Calculated properties

zinc-blende aluminium nitride | PET-OMat-S (machine-learned potential) | volume: 10.7 Å³ per atom [experiment: AlN (P63mc): volume = 10.43 Å³/atom (diffraction)]